Relaxed structures from a DFT study of interstitial Na in C (Fd-3m)

They can include metastable forms, forms that only their symmetry keeps from distorting, and reference structures, such as a clean host or a free molecule. Many lattices were held, and may come from another functional.

A supercell with the defect (64 C and 1 Na atoms, charge -1), relaxed in r2SCAN:
65
Lattice="0 0 7.1222 0 -7.1222 0 7.1222 0 0" pbc="T T T"
C 0.717 -6.914 0.208
C 3.957 -6.679 0.443
C 2.208 -4.914 0.446
C 0.46 -3.125 0.449
C 5.795 -1.438 0.429
Na 6.026 -6.642 0.479
C 5.76 -4.755 0.539
C 3.98 -3.11 0.452
C 2.258 -1.377 0.45
C 3.094 -5.784 1.338
C 1.332 -4.01 1.345
C 3.116 -2.246 1.333
C 6.68 -2.239 1.343
C 1.374 -0.481 1.29
C 4.853 -3.947 1.357
C 4.822 -0.498 1.398
C 6.501 -5.462 1.66
C 2.208 -6.677 2.208
C 3.985 -4.884 2.238
C 2.219 -3.116 2.221
C 3.98 -1.352 2.243
C 0.439 -1.317 2.209
C 0.443 -4.818 2.304
C 5.782 -3.088 2.255
C 5.76 -6.583 2.367
C 1.332 -5.777 3.112
C 3.101 -4.001 3.121
C 1.329 -2.217 3.109
C 4.896 -2.214 3.128
C 3.101 -0.439 3.109
C 6.68 -0.421 3.125
C 4.854 -5.766 3.175
C 6.693 -3.95 3.172
C 0.46 -6.673 3.997
C 3.98 -6.67 4.012
C 2.219 -4.901 4.006
C 5.782 -4.868 4.034
C 0.443 -3.098 4.024
C 4.008 -3.111 4.011
C 2.234 -1.334 3.984
C 5.792 -1.333 4.001
C 3.116 -5.789 4.876
C 6.68 -5.779 4.883
C 1.328 -4.014 4.905
C 4.896 -3.994 4.908
C 3.12 -2.228 4.894
C 6.688 -2.247 4.876
C 1.366 -0.455 4.858
C 4.892 -0.449 4.872
C 2.258 -6.672 5.745
C 5.795 -6.694 5.684
C 0.507 -1.421 5.701
C 0.439 -4.913 5.805
C 3.98 -4.879 5.77
C 2.234 -3.138 5.788
C 5.792 -3.122 5.789
C 4.018 -1.338 5.784
C 6.861 -0.592 6.53
C 1.374 -5.833 6.641
C 4.822 -5.724 6.624
C 3.101 -4.013 6.683
C 6.68 -3.997 6.701
C 1.366 -2.264 6.667
C 4.892 -2.25 6.673
C 3.12 -0.457 6.665

A supercell with the defect (216 C and 1 Na atoms, charge -1), relaxed in r2SCAN:
217
Lattice="0 0 10.6834 0 -10.6834 0 10.6834 0 0" pbc="T T T"
C 0.734 -10.492 0.191
C 4.01 -10.244 0.439
C 7.518 -10.234 0.449
C 2.214 -8.477 0.444
C 5.776 -8.45 0.448
C 3.999 -6.682 0.446
C 2.233 -4.904 0.445
C 5.777 -4.894 0.449
C 9.348 -4.894 0.449
C 0.463 -3.138 0.436
C 4.024 -3.136 0.443
C 7.562 -3.127 0.443
C 2.279 -1.389 0.442
C 9.363 -1.443 0.418
C 5.784 -1.342 0.443
Na 9.612 -10.2 0.483
C 9.312 -8.306 0.547
C 0.449 -6.67 0.458
C 7.531 -6.636 0.457
C 3.109 -9.353 1.33
C 6.658 -9.335 1.348
C 4.887 -7.565 1.339
C 3.115 -5.789 1.339
C 6.655 -5.766 1.341
C 10.236 -5.772 1.35
C 1.344 -4.013 1.335
C 4.898 -4.013 1.335
C 8.454 -4.006 1.34
C 3.148 -2.258 1.327
C 10.247 -2.251 1.332
C 6.667 -2.234 1.338
C 1.384 -0.49 1.284
C 4.895 -0.447 1.334
C 1.331 -7.563 1.35
C 8.406 -7.487 1.366
C 8.383 -0.49 1.401
C 10.05 -9.007 1.676
C 2.214 -10.24 2.206
C 5.776 -10.235 2.233
C 3.998 -8.458 2.225
C 7.543 -8.434 2.25
C 2.225 -6.672 2.229
C 5.774 -6.668 2.232
C 0.447 -4.89 2.232
C 4.004 -4.897 2.226
C 7.559 -4.884 2.234
C 2.232 -3.119 2.22
C 5.781 -3.119 2.226
C 9.349 -3.121 2.231
C 0.441 -1.321 2.206
C 4.009 -1.342 2.22
C 0.44 -8.366 2.317
C 9.338 -6.628 2.264
C 7.539 -1.351 2.251
C 9.312 -10.136 2.377
C 1.331 -9.333 3.12
C 4.887 -9.345 3.119
C 3.111 -7.565 3.119
C 6.659 -7.554 3.129
C 1.335 -5.775 3.129
C 4.889 -5.782 3.12
C 8.45 -5.76 3.136
C 3.116 -4.005 3.116
C 6.673 -3.999 3.121
C 10.238 -4.001 3.123
C 1.331 -2.218 3.105
C 4.895 -2.224 3.116
C 8.457 -2.226 3.125
C 3.109 -0.443 3.104
C 6.659 -0.439 3.135
C 10.237 -0.417 3.131
C 8.406 -9.317 3.196
C 10.249 -7.489 3.194
C 0.449 -10.225 4.013
C 3.999 -10.237 4.001
C 7.531 -10.226 4.048
C 2.225 -8.454 4.011
C 5.774 -8.451 4.015
C 4.001 -6.674 4.009
C 7.561 -6.664 4.019
C 2.228 -4.891 4.007
C 5.783 -4.892 4.009
C 9.345 -4.88 4.022
C 0.446 -3.109 4.002
C 4.006 -3.115 4.003
C 7.566 -3.113 4.013
C 2.224 -1.332 3.996
C 5.779 -1.334 4.011
C 9.347 -1.325 4.009
C 9.338 -8.42 4.055
C 0.444 -6.628 4.056
C 3.115 -9.344 4.894
C 6.656 -9.343 4.917
C 10.236 -9.334 4.912
C 1.335 -7.555 4.909
C 4.889 -7.563 4.901
C 8.45 -7.547 4.924
C 3.114 -5.785 4.899
C 6.672 -5.78 4.904
C 10.239 -5.76 4.924
C 1.337 -4.002 4.895
C 4.895 -4.004 4.896
C 8.456 -3.999 4.903
C 3.117 -2.225 4.887
C 6.675 -2.222 4.898
C 10.238 -2.221 4.893
C 1.339 -0.44 4.892
C 4.891 -0.444 4.893
C 8.449 -0.438 4.905
C 2.233 -10.238 5.779
C 5.777 -10.235 5.789
C 9.348 -10.234 5.789
C 0.447 -8.451 5.794
C 4.004 -8.457 5.787
C 7.559 -8.449 5.799
C 2.228 -6.676 5.792
C 5.783 -6.674 5.791
C 9.345 -6.661 5.803
C 0.445 -4.89 5.794
C 4.007 -4.897 5.786
C 7.566 -4.892 5.792
C 2.231 -3.119 5.776
C 5.788 -3.116 5.786
C 9.35 -3.116 5.783
C 0.451 -1.336 5.777
C 4.011 -1.337 5.776
C 7.567 -1.335 5.787
C 1.344 -9.349 6.67
C 4.898 -9.349 6.67
C 8.454 -9.344 6.678
C 3.116 -7.567 6.679
C 6.673 -7.563 6.684
C 10.238 -7.56 6.682
C 1.337 -5.789 6.681
C 4.895 -5.787 6.679
C 8.456 -5.781 6.685
C 3.119 -4.01 6.673
C 6.677 -4.005 6.678
C 10.244 -4.015 6.669
C 1.345 -2.235 6.659
C 4.901 -2.228 6.672
C 8.46 -2.231 6.669
C 3.131 -0.45 6.659
C 6.673 -0.445 6.672
C 10.244 -0.449 6.666
C 0.463 -10.247 7.546
C 4.024 -10.24 7.547
C 0.453 -3.146 7.538
C 9.357 -1.355 7.544
C 2.25 -1.346 7.536
C 7.562 -10.24 7.557
C 2.232 -8.463 7.565
C 5.781 -8.457 7.564
C 9.349 -8.452 7.562
C 0.446 -6.681 7.574
C 4.006 -6.681 7.569
C 7.566 -6.671 7.57
C 2.231 -4.907 7.565
C 5.788 -4.898 7.568
C 9.35 -4.9 7.567
C 4.014 -3.123 7.561
C 7.572 -3.119 7.565
C 5.792 -1.338 7.562
C 3.148 -9.356 8.425
C 10.247 -9.351 8.432
C 6.667 -9.346 8.449
C 1.345 -4.024 8.448
C 10.256 -2.279 8.404
C 3.131 -2.237 8.446
C 1.378 -0.468 8.406
C 8.46 -0.46 8.426
C 4.904 -0.45 8.447
C 1.331 -7.579 8.466
C 4.895 -7.568 8.459
C 8.457 -7.558 8.458
C 3.117 -5.796 8.458
C 6.675 -5.785 8.461
C 10.238 -5.791 8.462
C 4.901 -4.012 8.456
C 8.46 -4.015 8.452
C 6.682 -2.229 8.454
C 9.363 -10.265 9.24
C 0.516 -1.441 9.242
C 2.279 -10.242 9.294
C 5.784 -10.24 9.341
C 4.009 -8.463 9.342
C 7.539 -8.432 9.332
C 5.779 -6.673 9.35
C 0.451 -4.907 9.347
C 4.011 -4.908 9.346
C 7.567 -4.897 9.348
C 2.251 -3.147 9.337
C 5.792 -3.121 9.345
C 9.357 -3.139 9.328
C 4.022 -1.345 9.338
C 7.576 -1.34 9.343
C 0.441 -8.478 9.363
C 2.224 -6.688 9.352
C 9.347 -6.674 9.358
C 10.425 -0.606 10.077
C 1.384 -9.4 10.193
C 4.895 -9.349 10.236
C 8.382 -9.282 10.193
C 3.109 -7.579 10.241
C 6.659 -7.548 10.244
C 1.339 -5.791 10.244
C 4.891 -5.79 10.24
C 8.449 -5.778 10.245
C 3.131 -4.025 10.234
C 6.673 -4.011 10.239
C 10.244 -4.017 10.234
C 1.379 -2.277 10.216
C 8.46 -2.257 10.224
C 4.905 -2.236 10.234
C 3.143 -0.461 10.222
C 6.667 -0.45 10.234
C 10.237 -7.552 10.267

A supercell with the defect (64 C and 1 Na atoms, charge -1), relaxed in HSE06 with r2SCAN's correction to the forces for the k-mesh:
65
Lattice="0 0 7.0868 0 -7.0868 0 7.0868 0 0" pbc="T T T"
C 0.728 -6.891 0.196
C 3.947 -6.646 0.441
C 2.199 -4.89 0.442
C 0.46 -3.11 0.446
C 3.962 -3.093 0.449
C 2.252 -1.371 0.449
C 5.772 -1.424 0.421
Na 6.027 -6.599 0.488
C 5.726 -4.731 0.529
C 3.081 -5.753 1.333
C 1.326 -3.99 1.339
C 3.103 -2.233 1.329
C 6.65 -2.226 1.337
C 1.371 -0.48 1.287
C 4.827 -3.923 1.351
C 4.807 -0.487 1.39
C 6.45 -5.417 1.67
C 2.199 -6.644 2.197
C 3.966 -4.86 2.227
C 2.211 -3.1 2.21
C 5.756 -3.073 2.241
C 0.441 -1.311 2.198
C 3.964 -1.345 2.231
C 0.446 -4.791 2.296
C 5.726 -6.558 2.356
C 1.326 -5.747 3.097
C 3.086 -3.979 3.108
C 1.323 -2.205 3.095
C 4.872 -2.202 3.113
C 3.088 -0.436 3.094
C 6.647 -0.419 3.11
C 4.827 -5.736 3.164
C 6.662 -3.928 3.158
C 0.46 -6.64 3.977
C 3.962 -6.638 3.994
C 2.211 -4.876 3.987
C 5.756 -4.846 4.014
C 0.445 -3.082 4.004
C 3.991 -3.097 3.99
C 2.225 -1.328 3.965
C 5.766 -1.328 3.981
C 1.359 -0.451 4.837
C 4.867 -0.447 4.85
C 3.103 -5.758 4.854
C 6.649 -5.75 4.861
C 1.323 -3.992 4.882
C 4.872 -3.974 4.885
C 3.104 -2.216 4.871
C 6.655 -2.235 4.852
C 5.772 -6.666 5.663
C 2.252 -6.638 5.715
C 3.964 -4.855 5.741
C 0.505 -1.416 5.671
C 0.441 -4.889 5.776
C 2.225 -3.122 5.759
C 5.766 -3.106 5.759
C 4 -1.332 5.755
C 6.809 -0.592 6.494
C 1.371 -5.8 6.606
C 4.807 -5.697 6.6
C 1.359 -2.25 6.636
C 4.867 -2.237 6.64
C 3.108 -0.452 6.634
C 3.088 -3.992 6.651
C 6.647 -3.977 6.667

A supercell with the defect (64 C and 1 Na atoms, charge -1), relaxed in PBEsol with r2SCAN's correction to the forces for the k-mesh:
65
Lattice="0 0 7.1099 0 -7.1099 0 7.1099 0 0" pbc="T T T"
C 0.724 -6.906 0.204
C 3.956 -6.668 0.442
C 2.208 -4.904 0.444
C 0.462 -3.12 0.448
C 3.975 -3.104 0.449
C 2.257 -1.374 0.449
C 5.787 -1.435 0.426
Na 6.028 -6.627 0.483
C 5.75 -4.745 0.533
C 3.092 -5.772 1.338
C 1.333 -4.002 1.344
C 3.112 -2.241 1.334
C 6.671 -2.234 1.342
C 1.375 -0.48 1.294
C 4.845 -3.937 1.357
C 4.817 -0.495 1.396
C 6.485 -5.445 1.665
C 2.208 -6.666 2.206
C 3.981 -4.876 2.234
C 2.219 -3.11 2.218
C 5.775 -3.084 2.25
C 3.976 -1.352 2.24
C 0.442 -1.315 2.207
C 0.453 -4.808 2.302
C 5.75 -6.577 2.365
C 1.333 -5.766 3.108
C 3.097 -3.992 3.118
C 1.328 -2.212 3.105
C 4.888 -2.209 3.124
C 3.097 -0.437 3.106
C 6.67 -0.421 3.122
C 4.845 -5.753 3.172
C 6.682 -3.943 3.167
C 0.462 -6.662 3.99
C 3.975 -6.661 4.006
C 2.219 -4.892 4
C 5.775 -4.86 4.026
C 0.448 -3.093 4.017
C 4.004 -3.106 4.003
C 2.233 -1.332 3.978
C 5.785 -1.332 3.994
C 3.112 -5.775 4.869
C 6.671 -5.767 4.876
C 1.328 -4.004 4.898
C 4.888 -3.986 4.901
C 3.115 -2.223 4.887
C 6.675 -2.242 4.868
C 1.365 -0.452 4.852
C 4.883 -0.448 4.865
C 2.257 -6.661 5.736
C 5.787 -6.684 5.675
C 0.511 -1.421 5.689
C 0.442 -4.903 5.794
C 3.976 -4.87 5.758
C 2.233 -3.132 5.777
C 5.785 -3.116 5.777
C 4.013 -1.336 5.774
C 6.843 -0.593 6.517
C 1.375 -5.816 6.63
C 4.817 -5.714 6.615
C 3.097 -4.004 6.672
C 6.67 -3.988 6.689
C 1.365 -2.258 6.658
C 4.883 -2.245 6.662
C 3.116 -0.454 6.656
